Calculated properties

orthorhombic Mn2FeNi (Cmmm)
functional: PET-OMat-S (machine-learned potential)
volume: 10.7 Å³/atom

LiMgIr4Sn4 (Pmm2), 1 + 1 superlattice
functional: DFT-r2SCAN
density of states within about 0.4 eV of the Fermi level: 0.388 states/eV per atom

rock-salt SrO (Fm-3m)
functional: DFT-r2SCAN
lattice constant a: 5.169 Å
density: 4.982 g/cm³
mean distance to the nearest neighbour: 2.585 Å
mean distance from Sr to its 6 nearest neighbours: 2.585 Å
lab value: a = 5.16 Å (powder, X-ray diffraction), density 5.009 g/cm³ (298 K)

hexagonal TaIr3 (P63/mmc)
functional: DFT-HSE06
remark: doubtful: it includes the strain energy of another functional's geometry
energy of formation: -0.85 eV/atom